According to PBEsol, AgCd2Sr in P4/mmm, No. 123 has a bulk elastic modulus of 47 GPa. At the PBEsol level, La2GeMoN4 in P-6m2 shows an atomic volume of 13.8 Å3/atom. According to PBEsol, orthorhombic platinum silicide in Pnma, No. 62 has an E_f of -0.74 eV/atom. As measured, it has a formation enthalpy of -120 kJ/mol (298.15 K). At the PBEsol level, BiIn2SbTe4 in C2/m, No. 12 shows a lowest optical phonon frequency at Γ (imaginary shown as negative) of 48.45 1/cm. At the PBEsol level, Na2SrGeS4 in I-42m (+3% uniaxial strain along [001], other dimensions held) shows an E_strain of 3.303 meV per atom and an applied uniaxial stress (σ > 0 for tension) of 1.656 GPa. According to PBEsol, SnBa3S5 in I4/mcm, No. 140 has a computed Eg^dir of 1.578 eV. At the PBEsol level, Hf2Nb2TiC5 in I4mm (at 6 GPa) shows a density of states within about 0.2 eV of the Fermi energy of 0.276 states/eV per atom. According to PBEsol, Zr2LaKO6 in P4/mmm, No. 123 has an atomic volume of 13.9 Å3/atom. According to r2SCAN, CaBaOS in Cmcm, No. 63 (remark: without LO-TO splitting) has a highest phonon wavenumber at q = 0 (without LO–TO splitting) of 589 1/cm. At the PBE level, ordered Sn0.0625Ge0.0625Si0.875 in P-42m, No. 111 shows a computed Eg^dir of 0.310 eV. According to LDA, CdSiAsCl in P3m1, No. 156 has an E_f of -0.01 eV/atom. At the PET-MAD-S 1.6 (machine-learned potential) level, ZrSrSb2 in R-3m, No. 166 shows an E_f of -1.00 eV/atom. According to MACE-MPA-0+D3(BJ) (machine-learned potential), a two-dimensional crystal of CdSnSe2 (uniaxial ε = +0.75% along the shortest lattice translation) has an E_strain of 0.212 meV per atom and a σ2D (uniaxial, tensile positive) of 0.159 N/m. According to HSE03, SrPbTiSnO6 in Pmm2 (+3% biaxial strain in the (001) plane) has a computed band gap of 3.70 eV. At the GFN1-xTB (tight binding) level, W3NbS4Se4 in P3m1, No. 156 (remark: without LO-TO splitting) shows a highest phonon wavenumber at q = 0 (without LO–TO splitting) of 412 1/cm. According to PBE, layered hexagonal AlN in P63/mmc (+1.2% uniaxial strain along [0001]) has a low-frequency dielectric constant of 148.8. As measured, unstrained AlN (wurtzite, P63mc) has a static permittivity of 9.14 (quoted from earlier experiment). At the PBE0 level, rock-salt lithium chloride in Fm-3m, No. 225 (at 6 GPa) shows a computed Eg^dir of 9.437 eV. When LiCl (rock-salt, Fm-3m) at ambient pressure is measured, the band gap is 9.5 eV (approximate). At the WC level, ordered LiZn0.25Cd0.75As in P-43m, No. 215 (at 2 GPa) shows a computed Eg^dir of 0.197 eV. According to PBE+U, Zn3CoKF9 in Cc, No. 9 has a largest local spin magnetic moment μ_spin of 2.800 Bohr magnetons. At the r2SCAN level, ordered Mg0.75Zn0.25O in Pm-3m, No. 221 (remark: doubtful: it includes the strain energy of another functional's geometry) shows an E − E(C2/m) of 0.35 meV per atom. According to LDA, Zr2AlKO6 in Amm2, No. 38 has an atomic volume of 17.4 Å3/atom. At the PBEsol level, a two-dimensional crystal of ordered Sb2Se2.5S0.5 (uniaxial strain of +1.6% in the sheet plane, transverse to the shortest primitive vector, no Poisson relaxation) shows an effective mass of electrons of 0.25 m0. At the AM05 level, ordered Mg0.5Zn0.5O in P3m1, No. 156 (under biaxial strain of -2.4% in the (0001) plane) shows a mh* (harmonic average over directions) of 0.843 m0, an E_strain of 11.21 meV per atom and a mean in-plane stress (negative in compression) of -6.306 GPa. According to PBE, GeSiO4 in Cmmm (-0.8% uniaxial strain along [100]) has a computed Eg^dir of 3.139 eV. According to PBEsol, HfZr2Ti2N5 in Immm (-1% biaxial strain in the (001) plane) has a maximum first-shell bond length around hafnium of 2.190 Å and an out-of-plane strain ε⊥ for the (001) orientation of 0.671 %. According to PBE, Ge5SiN8 in I-4 (-1.5% biaxial strain in the (001) plane) has a mean in-plane stress (negative in compression) of -3.792 GPa. At the SevenNet-0 (machine-learned potential) level, pyrite iridium dioxide shows a longitudinal wave velocity of the polycrystalline aggregate of 5.726 km s⁻¹, a transverse sound velocity vt of the polycrystalline aggregate of 2.799 km s⁻¹ and a ΘD (elastic) of 434.3 K. According to PET-OMAD-S (machine-learned potential), TiHfCN in P4/mmm, No. 123 has a modulus of rigidity (Hill average) of 176.2 GPa, a Young's modulus (Voigt–Reuss–Hill average) of 429.1 GPa, an elastic stiffness constant C11 of 500.4 GPa, an elastic stiffness constant C12 of 188.7 GPa, an elastic stiffness constant C13 of 94.58 GPa and an elastic stiffness constant C33 of 527.8 GPa. According to PBE, ordered CrP0.5As0.5 in Pmn2_1, No. 31 (+3% axial strain along [010] at fixed cross-section) (remark: doubtful) has a near-EF spin polarization of 38.77 % and an E_strain of 7.956 meV per atom. According to PET-OMAD-S+D3(BJ) (machine-learned potential), ordered Sn1.5Ge0.5SiN4 in Pm, No. 6 has an atomic volume of 13.1 Å3/atom. At the PBEsol level, SnMgNi4 in P-6m2, No. 187 (at 10 GPa) shows an a of 4.115 Å, a c-axis length of 4.978 Å, a ρ of 8.595 g cm⁻³, an average distance from each atom to its closest neighbor of 2.400 Å and an avg. NN distance at the Sn site (11 neighbors) of 2.568 Å. According to PBE, tantalum monocarbide in P6_3mc, No. 186 (P63mc configuration 1 prior to optimization) (remark: doubtful: it includes the strain energy of another functional's geometry) has an E_f of -0.10 eV/atom. When TaC (Fm-3m) is measured, the formation enthalpy is -143.6 kJ/mol (298 K).